Computed values

[HSE06+D3(BJ)] C6H6O7 (space group P2_12_12_1), P = 2 GPa: calculated lowest direct bandgap = 6.200 eV, direction-averaged hole mass mh (harmonic mean) = 7.515 m_0
[DFT (r2SCAN)] Cu2CdGeSe2Te2 (space group C2), -2.4% biaxial (010) strain at constant perpendicular cell length: calculated lowest direct bandgap = 0.272 eV
[GW (G0W0@PBE)] Hf3ZrO8 (space group P-4m2): calculated lowest direct bandgap = 6.079 eV
[PBE0@PBE] InAl2Sb3 (space group Imm2), +1.5% shear deformation between [010] and [100]: calculated lowest direct bandgap = 1.974 eV
[r2SCAN+rVV10] MoO3 (space group Cmcm), -1% uniaxial strain parallel to [010]: calculated lowest direct bandgap = 1.208 eV; vs experimental value: MoO3 (orthorhombic alpha-MoO3, Pnma): smallest direct gap 3.2 eV (nanostructure, diffuse reflectance spectroscopy)
[hybrid DFT (HSE06)] BaCaPb (space group Pnma), -1.5% biaxial (100) strain at constant perpendicular cell length: calculated lowest direct bandgap = 0.698 eV
[DFT (PBEsol)] CaTiPb2O6 (space group P4mm): calculated lowest direct bandgap = 1.779 eV
[r2SCANh] Na2PtC6N6 (space group P-31m), (0001)-plane biaxial strain: +1%: calculated lowest direct bandgap = 6.891 eV
[vdW-DF-cx] Sr2NiH4 (space group I4/mmm): calculated lowest direct bandgap = 0.276 eV
[GW (G0W0@PBEsol)] Co8P8Te5Se3 (space group P1): calculated lowest direct bandgap = 0.928 eV
[hybrid DFT (HSE06)] Ag2CdZn3Ga2S8 (space group P1), P = 6 GPa: calculated lowest direct bandgap = 2.932 eV
[hybrid DFT (HSE06)] Rb3TcO4 (space group I-42m), -1% uniaxial strain parallel to [100]: calculated lowest direct bandgap = 2.601 eV, strain energy per atom = 0.329 meV per atom, uniaxial stress (+ tensile, − compressive) = -0.443 GPa
[M06-SX] Cd5HgS3Te3 (space group Cm), (001)-plane biaxial strain: -1.6%: calculated lowest direct bandgap = 1.105 eV
[SCAN+rVV10] C6H10O3 (space group P3_2), P = 2 GPa: calculated lowest direct bandgap = 4.858 eV
[hybrid DFT (HSE06)] Cd2HgS3 (space group Imm2): calculated lowest direct bandgap = 1.514 eV
[r2SCAN+D3(BJ)] C2H6Se6 (space group P2_1/c), P = 2 GPa: calculated lowest direct bandgap = 0.231 eV